First-principles data

When zinc gallium oxide spinel (-1.5% strain applied along the [110] axis) is calculated with r2SCAN (remark: without LO-TO splitting), the highest optical phonon frequency at Γ is 715 cm^-1. Experimentally, unstrained ZnGa2O4 (Fd-3m) has a highest zone-centre phonon of 706 cm⁻¹ (powder, Raman).

We ran LDA on SnGe7As8Se8 in P2, No. 3 and found that its alloy formation enthalpy from the Pnna parent compounds GeAsSe and SnAsSe is 3.085 meV atom⁻¹.

When KRb2CuO2 in I4/mmm, No. 139 is calculated with r2SCAN (remark: doubtful), the mh* (harmonic average over directions) is 3.030 mₑ.

We ran PBEsol on pyrochlore Lu2Zr2O7 and found that its mh* (harmonic average over directions) is 1.211 mₑ, its modulus of rigidity (Hill average) is 91.95 GPa, its modulus of elasticity (Hill average) is 235.4 GPa, its elastic stiffness coefficient c11 is 321.3 GPa and its elastic stiffness coefficient c12 is 107.1 GPa.

We ran PET-MAD-S 1.6 (machine-learned potential) on chalcopyrite AuInTe2 (remark: without LO-TO splitting) and found that its highest optical phonon frequency at Γ is 163 cm^-1.

When Zr2Ni2GeSi in P4mm, No. 99 (constrained to the Nb2Ni2GeSi lattice) is calculated with HSE06, the calculated Eg is 0.00 eV.

We ran AM05 on BaAs2 in C2/c, No. 15 and found that its mean atomic volume is 27.7 Å^3/atom. Measurements on BaAs2 (Pc) find a volume of 28.99 Å³/atom (diffraction).

When In2GaAl2P5 in R3m is calculated with PBEsol, the calculated Eg is 1.06 eV.

When GeSiCSn in Cc, No. 9 (under 2.5 GPa pressure) is calculated with HISS, the mean atomic volume is 17.1 Å^3/atom.

When Ti5Rh in P4/mmm is calculated with PET-OMAD-S (machine-learned potential), the mean atomic volume is 15.8 Å^3/atom.

When FeCo2NiB2 in Fmm2, No. 42 is calculated with PBEsol, the near-Fermi-level density of states (DOS, window half-width ≈ 0.4 eV) is 0.972 states/eV per atom, the spin polarisation near the Fermi level is -46.56 % and the highest spin moment of any atom is 1.852 μ_B.

When CaNiCu2 in R3m, No. 160 is calculated with PBEsol (remark: without LO-TO splitting), the highest optical phonon frequency at Γ is 273 cm^-1.

We ran r2SCAN0 on ScSbSe3 in P2_1/m, No. 11 and found that its calculated Eg is 1.73 eV.

When Ca2PdPt3 in R-3m, No. 166 is calculated with PET-OMat-S (machine-learned potential), the bulk elastic modulus is 117 GPa.

We ran SCAN+rVV10 on Y4AgCd in P4/mmm, No. 123 and found that its calculated Eg is 0.00 eV.

When TiSiC2 in P3m1, No. 156 is calculated with PBEsol, the elastic stiffness coefficient c33 is 187.5 GPa, the elastic stiffness coefficient c44 is 71.89 GPa, the polycrystalline Poisson's ratio ν (Hill average) is 0.311, the speed of sound (longitudinal, polycrystalline) is 8.849 km s⁻¹, the transverse acoustic velocity vT in polycrystalline form is 4.636 km s⁻¹ and the θD^el is 684.5 K.

We ran r2SCAN on B4NP2Sb in P3m1 (remark: without LO-TO splitting) and found that its highest optical phonon frequency at Γ is 922 cm^-1.

We ran PBEsol+DMFT on niobium indium carbide in R-3m, No. 166 (constrained to the Zr2InC lattice) and found that its maximum PM-phase persistent d-shell moment is 0.133 μ_B, its maximum short-time (τ = 0) d-shell moment is 1.712 μ_B and its quasiparticle mass enhancement 1/Z is 1.111.

We ran LDA on MoNiSi in Imma, No. 74 and found that its near-Fermi-level density of states (DOS, window half-width ≈ 0.2 eV) is 0.656 states/eV per atom.

When Ti4PtLi in P4/mmm, No. 123 is calculated with PBEsol+DMFT, the maximum PM-phase persistent d-shell moment is 0.103 μ_B, the maximum short-time (τ = 0) d-shell moment is 1.714 μ_B and the quasiparticle mass enhancement 1/Z is 1.159.

When ZrNi6Al in P4/mmm, No. 123 (under 16 GPa pressure) is calculated with r2SCAN (remark: without LO-TO splitting), the highest optical phonon frequency at Γ is 384 cm^-1.

We ran PBEsol on In5P2As3 in I-4m2 and found that its modulus of rigidity (Hill average) is 28.21 GPa, its modulus of elasticity (Hill average) is 73.07 GPa, its elastic stiffness coefficient c11 is 103.4 GPa, its elastic stiffness coefficient c12 is 28.08 GPa, its elastic stiffness coefficient c13 is 47.08 GPa and its elastic stiffness coefficient c33 is 83.50 GPa.

When Cu3Ni3Sn2 in Fmmm, No. 69 (-1.5% equibiaxial strain in (100)) is calculated with PBEsol, the mean atomic volume is 12.9 Å^3/atom.

When Mn2Ge in P63/mmc (+3% shear strain between [0001] and [11-20]) is calculated with r2SCAN, the average nearest-neighbor distance is 2.515 Å, the minimum distance from Ge to its nearest neighbors is 2.451 Å and the maximum first-shell Ge–neighbour separation r_max is 2.815 Å.